formula, symmetry, case, observed, theory, remark, result
Ga₆AlAsSb₆, Imm2, -, -, LDA, doubtful: it includes the strain energy of another functional's geometry, E_form -0.14 eV atom⁻¹
KBeP, P6̄m2, -, -, MS2, -, volume per atom 20.6 Å³/atom
NbCu₃, I4/mmm, -, -, PBEsol, -, bulk elastic modulus 184 GPa
Sc₄Au₆LiCu, I4mm, -, -, r2SCAN, -, "crystal density 11.15 g/cm³; mean NN distance 2.780 Å; a 4.956 Å; c lattice constant 17.36 Å; ⟨dNN⟩ (Li site, 10-fold coordination) 2.852 Å"
Cs₂RbTlCl₄, I4/mmm, -, -, r2SCAN, doubtful: the cell and its end members may not have kept one structure, alloy formation enthalpy from the I4/mmm parent compounds Rb₃TlCl₄ and Cs₃TlCl₄ 12.11 meV atom⁻¹
SnSi₃C₆, Cm, external pressure of 10 GPa, -, r2SCAN, -, lowest zone-center optical phonon frequency (negative if imaginary) 134.0 cm^-1
V₄NiZn, P4/mmm, -, -, BEEF-vdW, -, "near-Fermi-level density of states (DOS, window half-width ≈ 0.4 eV) 0.994 states/eV per atom"
HfCl₂IBr, Pc, -, -, LDA, -, directionally averaged hole effective mass (harmonic mean) 1.383 m0; polycrystalline shear modulus in the Voigt-Reuss-Hill approximation 8.42 GPa; Young's modulus (Voigt–Reuss–Hill average) 21.74 GPa; Γ-point frequency of the computational cell's topmost phonon branch 313.9 cm^-1; Poisson's ratio νH in the Hill approximation 0.290
BaAg4Sb2, R-3m, -, -, MACE-MPA-0 (machine-learned potential), -, E_form -0.32 eV atom⁻¹
BaCu2, Fd-3m, -, -, HSE06, -, calculated energy band gap 0.00 eV
MoZn₂, R3̄m, -, -, PBEsol, -, ρ0λ within the basal plane 7.993 10⁻¹⁶ Ω m²; ρ × λ parallel to the c axis 16.38 10⁻¹⁶ Ω m²
HfZr₂TiN₂, Amm2, -, -, r2SCAN+SOC, -, volume per atom 15.0 Å³/atom
Ba₂Cu₃P, Pmm2, -, -, PET-OMat-S (machine-learned potential), without LO-TO splitting, highest Γ-point phonon frequency 277 cm^-1
CdHgZn₂Se₄, Amm2, -, -, PBEsol, -, bulk elastic modulus 58 GPa
BaSrAg₄Ge₂Si₂, Amm2, "ε_biax = +4.5% in the (001) plane, all other strains zero", -, WC, -, "near-Fermi-level density of states (DOS, window half-width ≈ 0.2 eV) 0.360 states/eV per atom"
KScTe₂, P3̄m1, -, -, PBEsol, -, ΘD (elastic) 219.3 K
PdNiCuIn, I4̄m2, -, -, optB88-vdW, -, volume per atom 14.7 Å³/atom
Zn₃Ag, Cmmm, -, -, r2SCAN, -, volume per atom 14.9 Å³/atom
GaAl₂N₃, Imm2, external pressure of 6 GPa, -, r2SCAN, -, a 3.093 Å; cell parameter along the b axis 9.278 Å; c lattice constant 4.369 Å; crystal density 4.389 g/cm³; mean NN distance 1.879 Å; minimum distance from N to its nearest neighbors 1.867 Å
LaIrSiC, P4/nmm, -, -, MACE-MPA-0 (machine-learned potential), -, lowest zone-center optical phonon frequency (negative if imaginary) -29.98 cm^-1
Cs₃BrI₂, P3̄m1, -, -, N12, -, calculated Eg^dir 3.930 eV
MgGe2O5, Cmcm, -, -, PBEsol, -, volume per atom 10.7 Å³/atom
SiSe2F5, C2/m, -, -, HSE06+D3(BJ), -, "near-Fermi-level density of states (DOS, window half-width ≈ 0.2 eV) 0.083 states/eV per atom"
TiZrSSe₃, P3m1, -, -, HSE06+D3(BJ), -, volume per atom 21.7 Å³/atom
CaCo₂SiSn, I4mm, -, -, MACE-MPA-0 (machine-learned potential), -, volume per atom 17.2 Å³/atom
LaIBr2, Cmc21, -, -, CHGNet 0.3.0+D3(BJ) (machine-learned potential), doubtful: it relaxed to a cell whose proportions differ from the given one's by over 8%; without LO-TO splitting, highest Γ-point phonon frequency 118 cm^-1
RbN₃, R3̄m, -, -, HSE06, -, calculated energy band gap 5.13 eV
MgSiF₆, R3̄, -, -, HSE06, doubtful, directionally averaged hole effective mass (harmonic mean) 4.217 m0
Mg₅Se₂Te₃, I4̄m2, -, -, MACE-MPA-0 (machine-learned potential), -, E_form -1.03 eV atom⁻¹
Ca₂AlGaO₅, Cm, -, -, HSE06, -, crystal density 4.017 g/cm³; mean NN distance 1.926 Å; a 7.573 Å; cell parameter along the b axis 7.768 Å; c lattice constant 8.144 Å; angle between the a and c axes of the conventional cell 117.6 degrees
cubic CeO₂, -, -1% (001) biaxial strain, "unstrained CeO2 (Fm-3m): optical gap = 3.25 eV (from O 2p to Ce 4f states, at an unstated temperature, by diffuse reflectance)", DD-r2SCANH, -, calculated energy band gap 3.33 eV
SrAg2Ga, R-3m, +1.6% uniaxial strain along [1-100], -, SevenNet-0 (machine-learned potential), without LO-TO splitting, highest Γ-point phonon frequency 134 cm^-1